DFT results

crystal & space group & system & functional & remark & result & lab value \\
\hline
Cd2Zn2SeTe3 & P-4m2 & - & MACE-MPA-0 (machine-learned potential) & - & lowest zone-centre optic mode frequency (negative when imaginary) 29.44 cm-1 & - \\
Mg$_2$CuGaSe$_4$ & No. 82 & at 6 GPa & HSE06 & - & theoretical E$_g$ (direct) 2.613 eV; orientationally averaged effective hole mass (harmonic average) 0.477 mₑ & - \\
GeS2 & P3121 & - & PET-MAD-S 1.6 (machine-learned potential) & - & single-crystal elastic constant C44 21.44 GPa; polycrystalline Poisson's ratio ν (Hill average) 0.313; isotropic aggregate V$_P$ 3.908 km/s; transverse sound velocity v$_t$ of the polycrystalline aggregate 2.038 km/s; θ$_D$^el 237.4 K & GeS2 (amorphous): Debye temperature = 170 K (low-temperature limit) \\
LaIr2In9 & P6/mmm & - & r2SCAN & - & theoretical band gap 0.00 eV & - \\
hexagonal LiO & - & -1.5% strain applied along the [1$\bar{1}$00] axis & HSE06 & - & mean atomic volume 7.9 Å^3/atom & unstrained LiO (P63/mmc): volume = 8.37 Å³/atom (diffraction) \\
AgAlS2 & P3m1 & +4.5% shear strain between [1-100] and [0001] & r2SCAN & - & orientationally averaged effective hole mass (harmonic average) 0.722 mₑ; energy relative to the unstrained structure 2.552 meV atom⁻¹; stress in shear 0.993 GPa & - \\
GeSi$_5$ & No. 164 & - & HSE06@PBE & - & theoretical band gap 0.92 eV & - \\
Co$_4$Cu & No. 87 & - & MACE-MPA-0 (machine-learned potential) & - & mean atomic volume 11.1 Å^3/atom & - \\
Sr$_2$CoIn$_2$O$_6$ & No. 12 & - & PBEsol & - & mean atomic volume 14.9 Å^3/atom & - \\
tetragonal Sr$_3$Ru$_2$O$_7$ & - & - & r2SCAN & - & average DOS within approximately ±0.4 eV of the Fermi level 0.258 states/eV per atom; spin polarization near the Fermi level -82.55 %; maximum spin magnetic moment on a single atom 1.252 μB & - \\
LaIrSbO$_6$ & No. 163 & - & r2SCAN & - & mean atomic volume 14.0 Å^3/atom & - \\
HfSe$_3$ & No. 11 & - & HSE03 & - & theoretical band gap 0.80 eV & band gap = 1.02 eV \\
ordered Ca$_2$Zn$_{0.5}$Cd$_{0.5}$ & No. 129 & - & PBEsol & - & average DOS within approximately ±0.4 eV of the Fermi level 0.807 states/eV per atom & - \\
In4Al2SbAs5 & P3m1 & - & HSEsol & doubtful: the run may have ended in a false, metastable or unconverged electronic or spin state & theoretical E$_g$ (direct) 0.176 eV & - \\
1T-TiTe2 & P-3m1 & +1% uniaxial strain along [11-20] & r2SCAN+D3(BJ) & - & mean transverse normal strain -0.265 % & - \\
CsCl-type MgLa & - & - & PBEsol & - & theoretical band gap 0.00 eV & band gap = 0 eV (a metal, no gap) \\